AlAsSiSe (P3m1, No. 156), +1% strain applied along the [11-20] axis by HSE06+D3 -> calculated band-gap energy 1.63 eV
nickelous oxide (R-3m, No. 166) by LDA -> calculated band-gap energy 0.60 eV [measured: band gap = 3.5 eV (4 K, optical reflectivity)]
Ga2Te5 (I4/m) by HSE06 -> calculated band-gap energy 1.64 eV [measured: Ga2Te5 (I4/m): smallest direct gap = 1.36 eV (film, optical absorption corrected for scattering)]
Ag2CdSiS2Te2 (Fmm2, No. 42) by HSE06 -> calculated band-gap energy 0.88 eV
Li2AuGa (F-43m, No. 216) by r²SCAN -> calculated band-gap energy 0.00 eV
Fe2NiPd (C2/m, No. 12) by HSE06 -> calculated band-gap energy 0.00 eV
TaW2N3 (R32) by r²SCAN+SOC -> calculated band-gap energy 0.00 eV
BaZn2 (P6/mmm, No. 191) by PBEsol -> calculated band-gap energy 0.00 eV
Ba4BiTe2I (I4/mmm) by LDA -> calculated band-gap energy 0.68 eV
TaAl5 (Cm) by HSE06 -> calculated band-gap energy 0.00 eV
MoNiRu (P-6m2, No. 187), in the MoNiCu lattice by PBEsol -> calculated band-gap energy 0.00 eV
Tl2MnSnS4 (I-42m, No. 121) by HSE06 -> calculated band-gap energy 1.48 eV
hexagonal zinc monosulfide, +2.25% strain applied along the [1-100] axis by LAK -> calculated band-gap energy 3.19 eV [measured: unstrained ZnS (2H, P63mc): band gap = 3.91 eV (2 K, gap at Gamma)]
tetrafluorogermane (I-43m, No. 217), at a pressure of 6 GPa by DD-RSH-CAM -> calculated band-gap energy 12.71 eV
Ti8Fe3Ni (P422, No. 89) by HSE06 -> calculated band-gap energy 0.00 eV
strontium disulfide (I4/mcm, No. 140) by LDA -> calculated band-gap energy 1.01 eV [measured: SrS2 (C2/c): band gap = 2.47 eV (nanostructure, diffuse reflectance)]
ordered AlP0.5Sb0.5 (R3m, No. 160) by optB86b-vdW -> calculated band-gap energy 0.40 eV
ordered In0.5Ga0.5YN2 (R3m, No. 160), +3.6% strain applied along the [11-20] axis by HSE06 -> calculated band-gap energy 1.60 eV
Rb2ScAgCl6 (Fm-3m, No. 225) by HSE06 -> calculated band-gap energy 4.96 eV
Bi2SbAsSe2Te4 (Pm) by HSE06+D3(BJ) -> calculated band-gap energy 0.39 eV
Sc2BiTe (C2/m, No. 12) by HSE06 -> calculated band-gap energy 0.00 eV
Ta2CB (P-3m1, No. 164), in the Ta2CN lattice by HSE06 -> calculated band-gap energy 0.00 eV
AgCuAl2S2Te2 (C2, No. 5) by LDA -> calculated band-gap energy 0.80 eV
ordered WNbGe1.5Si2.5 (P4mm, No. 99) by HSEsol -> calculated band-gap energy 0.00 eV